Computed values

| compound | symmetry | system | functional | remark | result | experimental value |
|---|---|---|---|---|---|---|
| Ge7Si3 | R3m | - | PBEsol | - | calculated energy band gap 0.36 eV | - |
| As1 N6 Sb1 | R3 | +1.5% uniaxial strain along [11-20] | PBEsol | doubtful | ε_s 16.0 | - |
| ordered Ge0.125Si0.875 | P3m1 | -0.5% biaxial strain in the (10-10) plane | PBEsol on HSE06 bands+SOC | - | isotropically averaged electron mobility μ_e at 300 K 682.0 cm²/Vs; electron mobility (strain-plane average, 300 K) 373.3 cm²/Vs; electron mobility μ_⊥ (perpendicular to the strained plane, T = 300 K) 1300 cm²/Vs | - |
| ordered SnMgS1.5Se0.5 | Pmm2 | - | HISS+SOC | - | V/N 28.7 Å³/atom | - |
| W2RuPt | P4/mmm | - | PBEsol | - | Fermi-surface average of v_F 6.326 10⁵ m/s; G_Hill 183.3 GPa; Hill-averaged Young's modulus 464.7 GPa; single-crystal elastic constant C11 476.3 GPa; single-crystal elastic constant C12 298.1 GPa; single-crystal elastic constant C13 225.0 GPa | - |
| cubic CdSe | F-43m | -3% uniaxial strain along [110] | SevenNet-l3i5 (machine-learned potential) | - | lowest zone-center optical phonon frequency (negative if imaginary) 162.0 cm-1 | - |
| MgCdSe2 | P4/mmm | - | PET-OMat-S (machine-learned potential) | - | lowest zone-center optical phonon frequency (negative if imaginary) 45.36 cm-1 | - |
| SrCaI4 | P2/m | - | r2SCAN-L | - | calculated energy band gap 3.93 eV | - |
| Al1 Cu2 Sc1 Se4 | I-42m | +1% biaxial strain in the (001) plane | Hartree-Fock | - | V/N 26.5 Å³/atom | - |
| Ag2 S4 Si1 Zn1 | I-42m | - | PET-OMAD-S (machine-learned potential) | without LO-TO splitting | maximum zone-center phonon frequency (no LO-TO splitting) 497 cm-1 | - |
| In2 N4 Sc1 Y1 | I4/mmm | at 16 GPa | LDA | - | calculated min. direct gap 0.857 eV | - |
| beta-TiBr3 | - | at 3 GPa | optB86b-vdW | - | net magnetization 0.04 Bohr magnetons per atom | - |
| Ba1 La1 Na2 | P4/mmm | - | MS1 | - | DOS within ~0.2 eV of E_F 1.268 states/eV per atom | - |
| Ca1 Ni1 Rh1 Si2 | I-4m2 | +1.2% uniaxial strain along [110] | r2SCAN | - | lowest zone-center optical phonon frequency (negative if imaginary) 173.1 cm-1 | - |
| Li2Zn3 | P-3m1 | - | PET-MAD-S 1.6 (machine-learned potential) | - | V/N 15.7 Å³/atom | - |
| Ag1 Ga1 Ge1 O4 | I-4 | - | PBEsol | - | bulk modulus B_0 73 GPa | - |
| Al1 V2 | I4/mmm | - | r2SCAN | - | DOS within ~0.2 eV of E_F 0.831 states/eV per atom; Fermi-surface average of v_F 3.020 10⁵ m/s | - |
| Al2 Cd2 O5 | Ima2 | - | r2SCAN+D3(BJ) | - | lowest zone-center optical phonon frequency (negative if imaginary) -83.04 cm-1; orientationally averaged electronic relative permittivity ε_r,∞ 3.850; direction-averaged n(0) 1.962 | - |
| ordered Mg0.25Cd0.75Te | P3m1 | on the lattice of MgZn3Te4 | HSE06 | - | calculated min. direct gap 2.333 eV | - |
| Al1 Cu1 Te2 | I-42d | - | r2SCAN | - | density 5.238 g/cm^3; mean nearest-neighbour (NN) spacing 2.597 Å; unit cell dimension a 6.042 Å; lattice constant c 12.01 Å; average distance from the Al site to its 4 nearest neighbors 2.640 Å | density 5.5 g/cm³ (chalcopyrite), a = 6.023, c = 11.923 Å (chalcopyrite, 300 K, X-ray powder diffraction) |
| Mo3 Nb1 W1 | R3m | - | HSE06 | - | calculated energy band gap 0.00 eV | - |
| Au1 Ba1 Ca1 Sb1 | F-43m | - | PBEsol | - | electron effective mass m* 0.13 m_e | - |
| Mg1 Rh1 Si1 | P-62m | - | r2SCAN | - | formation energy from the elements -0.59 eV atom⁻¹ | - |
| Al1 Nb2 | Fmmm | - | HSE06 | - | calculated energy band gap 0.00 eV | Al1 Nb2 (phase not stated): band gap 0 eV (metallic, no gap) |
| MnZnS2 | P-4m2 | - | HSE06 | - | highest spin moment of any atom 4.345 Bohr magnetons | - |
| Nb3 Pd2 | I4/mmm | +1.5% biaxial strain in the (001) plane | HSE06 | - | calculated energy band gap 0.00 eV | - |
| AgGaGeSe4 | I-4 | +1.2% uniaxial strain along [100] | HSE06 | - | calculated min. direct gap 2.238 eV; elastic strain energy 0.377 meV/atom; σ (uniaxial, tension positive) 0.390 GPa | unstrained Ag0.5Ga0.5Ge0.5Se2 (alloy, I-42d): band gap 2.01 eV (UV-Vis diffuse reflectance) |
| Co4 Ir1 | R-3m | - | HSE06 | - | net magnetization 1.76 Bohr magnetons per atom | - |
| Ge2 O6 Ti1 | P-31m | - | rigid-ion Morse (force field) | - | G_Hill 130.9 GPa; Hill-averaged Young's modulus 332.6 GPa; single-crystal elastic constant C11 457.0 GPa; single-crystal elastic constant C12 177.3 GPa; single-crystal elastic constant C13 135.5 GPa; single-crystal elastic constant C33 379.5 GPa | - |
| Cl1 F1 I1 La1 | R3m | - | PBEsol+D3 | - | V/N 26.0 Å³/atom | - |
| Al1 B3 Sb4 | Pm | - | PET-OMat-S+D3(BJ) (machine-learned potential) | - | lowest zone-center optical phonon frequency (negative if imaginary) 44.70 cm-1 | - |
| ordered Zr0.5Ti0.5V5 | C2/m | - | optB88-vdW | - | DOS within ~0.4 eV of E_F 1.658 states/eV per atom | - |